Calculated properties

MnP-type IrSi (Pnma), (001) surface, 12.5 Å film by PBEsol → vacuum work function 4.85 eV [measured: IrSi (Pnma): work function 5.08 eV (photoemission in UHV)]
(11-20) 3R-CuInO2 surface, d_slab = 6.7 Å by LDA+U → conduction band minimum below the vacuum level 4.90 eV
Ga4SSe2Te (P3m1, #156), V_Te[0] defect, 32-atom cell, μi = μi(pure element) by PBE+D3 (remark: doubtful: it includes the strain energy of another functional's geometry) → formation enthalpy 1.48 eV
BaO3Ti (Pm, #6), V_Ba[0] defect, 30-atom supercell by PBEsol (remark: doubtful: the moment doesn't fit the electron count, so bands are partly filled on this k-mesh) → calculated largest eigenvalue gap in the neighborhood of the Fermi level 1.911 eV, calculated gap between the highest occupied and lowest unoccupied levels 0.000 eV [measured: undoped BaO3Ti (tetragonal, P4mm): band gap 3.3 eV]
4H-CdI2 (P63mc), sheet, 3 layers by LDA → energy of cleavage 0.13 J/m^2
(010) AlN2Sc surface (Cm, #8), d_slab = 5.1 Å by PBE → ionisation energy 4.36 eV
(110) rock-salt NZr surface, d_slab = 6.5 Å by rev-vdW-DF2 → calculated band-gap energy 0.00 eV [measured: bulk NZr (Fm-3m): band gap 0 eV (a metal, no gap)]
C3HfTa2 (P-3m1, #164) by MACE-MPA-0 (machine-learned potential) → formation energy per atom -0.82 eV/atom
GeSi3O8 (C2), Ga substituting for Si (site 2 of 2), 1 in 6 by PBEsol (remark: doubtful) → cell length a 7.171 angstrom, length of lattice vector c 6.993 angstrom, change in cell volume per atom 3.612 %
(001) SiYb surface (Cmcm, #63), d_slab = 5.8 Å by PET-OMat-S (machine-learned potential) → surface energy 1.29 J/m^2
AlIn5N6 (P3m1, #156), V_In[0] defect (site 2 of 5), 36-atom supercell by LDA → net magnetic moment of the simulation cell (spin only) 3 μ_B, highest spin moment of any atom 0.734 μ_B
MoNbSSe3 (P3m1, #156), As_S defect, 1/4 substitution by GFN1-xTB (tight binding) (remark: doubtful: it relaxed to a cell whose proportions differ from the given one's by over 8%) → density of states within about 0.4 eV of the Fermi energy 0.582 states/eV per atom
(11-20) Al2InSb3 surface (P3m1, #156), d_slab = 4.4 Å by LDA → surface energy 0.54 J/m^2
GaIn3O6 (R3, #146), V_In[0] defect (site 2 of 3), 40-atom supercell by PBE → net magnetic moment of the simulation cell (spin only) 3 μ_B, highest spin moment of any atom 0.468 μ_B
Ac4BrCl3O4 (I4mm, #107) by PBEsol → mean clamped-ion dielectric constant 4.264, direction-averaged n(0) 2.065, linear birefringence (e-ray index minus o-ray index) -0.030
1T-CrTe2, sheet, 2L by r²SCAN+rVV10 → vacuum work function 5.44 eV